First-principles data

According to MACE-MPA-0 (machine-learned potential), tetragonal CoNiAg (I4mm) has a cell volume per atom of 13.4 Å3/atom.

According to DFT-PBEsol, orthorhombic YCoAl2 (Cmcm) has a cell volume per atom of 17.2 Å3/atom.

Experiment gives unstrained ZnCO3 (R-3c) a volume of 9.39 Å³/atom (diffraction). According to PET-MAD-S 1.6 (machine-learned potential), smithsonite (ZnCO3) (R-3c) ((11-20) biaxial strain, ε = -1%) has a cell volume per atom of 9.2 Å3/atom.

At the PET-OMat-S (machine-learned potential) level, tetragonal W2C (I4/mcm) shows a cell volume per atom of 12.1 Å3/atom.

According to DFT-PBEsol, cubic Pd2AgSn (Fm-3m) has a cell volume per atom of 16.3 Å3/atom.

At the PET-OMat-S (machine-learned potential) level, trigonal CaMg2P2 (P-3m1) (-2.4% uniaxial deformation along [0001]) shows a cell volume per atom of 21.5 Å3/atom.

According to rVV10, triclinic AuPSe2 (P1) has a cell volume per atom of 24.6 Å3/atom.

According to DFT-HSE06, tetragonal Be2ZnHgS4 (P-42m) ((001) biaxial strain, ε = -0.5%) has a cell volume per atom of 18.1 Å3/atom.

At the DFT (LDA) level, rhombohedral CsClF6 (R-3) shows a cell volume per atom of 15.1 Å3/atom.

At the DFT (LDA) level, trigonal LaYO3 (P3m1) (m/n superlattice, m = 1, n = 1) shows a cell volume per atom of 14.3 Å3/atom.

According to DFT-HSE06, wurtzite MgSe (P6_3mc) ((10-10) biaxial strain, ε = -1.5%) has a cell volume per atom of 26.0 Å3/atom.

According to TM, orthorhombic HfNb2Mn (Immm) has a cell volume per atom of 16.7 Å3/atom.